DFT results

r2SCAN+U gives the Ca4O9V2 (02-1) surface (P-1) a surface energy of 0.7 J/m2.

r2SCAN+rVV10 gives S3TlYZn (Cmcm) a volume of 24 Å³/atom.

DFT-r2SCAN gives the FeMn4V5 (10-11) surface (R-3m) a surface energy of 2.5 J/m2.

r2SCAN+rVV10 with independent particles and HSE06's gap, at long wavelengths predicts that Ge2HoNaTe4 (Pbam) (gap: HSE06, wavelength: 589, thickness: 500) has a long-wave refractive index by independent particles of 3.58 and a long-wave birefringence by independent particles of 0.576.

DFT-r2SCAN predicts that the Au3Mg (112) surface (I4/mmm) has a work function of 4.5 eV.

rev-vdW-DF2 gives Sr4Sm4Ga3AlO16 (Cm) (remark: 4f moments left out) a net magnetic moment of 0.0 μB/atom.

r2SCAN+rVV10 predicts that Na2SrTh2N4 (R-3m) has a formation energy of -1.2 eV/atom.

r2SCAN+rVV10 predicts that SeTeTlY (R3m) has a formation energy of -1.4 eV/atom.

r2SCAN+rVV10 gives the BrSb5Sr8 (121) surface (I-4) (remark: perhaps lowered by a distortion) a surface energy of 0.7 J/m2.

DFT-PBEsol predicts that HgN3Zr4 (P63/mmc) has a formation energy of -1.5 eV/atom.

r2SCAN, without spin-orbit coupling, over all directions gives Bi2CaO4 (P42/mbc) a mean electron effective mass of 0.94 m_e.

r2SCAN+rVV10 predicts that WO3 (Pnma) has a volume of 12 Å³/atom. Measurements on WO3 (P21/c) find a volume of 13.24 Å³/atom (diffraction).

DFT-r2SCAN predicts that CuHf4S8 (Pmma) has a volume of 21 Å³/atom.

DFT-r2SCAN gives Y5PdGe2 (Cmcm) a bulk modulus of 71 GPa.

PBE0 gives CrO4Ta (I41md) a computed least direct gap of 4.84 eV, a density of 7.59 g/cm³ and an energy above competing phases of -19 meV/atom. Experiment gives CrO4Ta (alloy, P42/mnm) a band gap of 2.82 eV (UV-vis diffuse reflectance).

DFT-r2SCAN gives NbAs (Pmmn) a shear modulus of 95 GPa and a Young's modulus of 240 GPa.